Simulation summary

With DFT-PBEsol, we obtain for S substituting for Se (4-fold site) in BaSe3 (Cmcm) (4.17% S) a calculated energy separation between the highest filled and lowest empty states of 0.025 eV and a calculated largest Eg near the Fermi energy of 0.260 eV. Experiment gives undoped BaSe3 (P-421m) a band gap of 1.6 eV (powder, optical absorption edge). Calculations on neutral Sn(i) in rhombohedral PtNi2Sn4 (R-3m) (28-atom supercell) with DFT-PBEsol yield a density of states within about 0.4 eV of the Fermi energy of 0.365 states/eV per atom. Calculations on triclinic Cu2ZnGeS2Se2 (P1) with HISS+SOC yield a calculated band gap of 1.74 eV. In the lab, Cu2ZnGeS2Se2 (alloy, I-4) shows a band gap of 1.69 eV (film, external quantum efficiency edge). With DFT-PBEsol, we obtain for tetragonal CoPt3 (P4/mmm) an elastic modulus C12 of 147.6 GPa, an elastic modulus C13 of 209.3 GPa, an elastic modulus C33 of 359.9 GPa, an elastic modulus C44 of 113.8 GPa, a largest local spin magnetic moment μ_spin of 1.945 Bohr magnetons and a Voigt-Reuss-Hill Poisson ratio ν_VRH of 0.331. When CoPt3 (Cu3Au type, Pm-3m) is measured, the ordered moment is 1.64 μB (for Co, atomically ordered). Calculations on hexagonal Hf2N2Se (P63/mmc) with MS-PBEl (remark: doubtful: it includes the strain energy of another functional's geometry) yield a formation energy per atom of -1.63 eV per atom. With DFT-r2SCAN, we obtain for Si(Al) (site 3 of 3) in monoclinic Sc6InAl5 (C2/m) (1 out of 10) a density of states within about 0.4 eV of the Fermi energy of 0.593 states/eV per atom. Calculations on a (010)-oriented surface of monoclinic CuMnBiSe3 (P21/m) (5.9 Å slab) with DFT-PBEsol (remark: not the ground state) yield a surface formation energy of 0.39 J/m^2. With HISS, we obtain for the (010) surface of HfTiNi2 (P21/m) (7.9 Å film) a vacuum work function of 4.06 eV.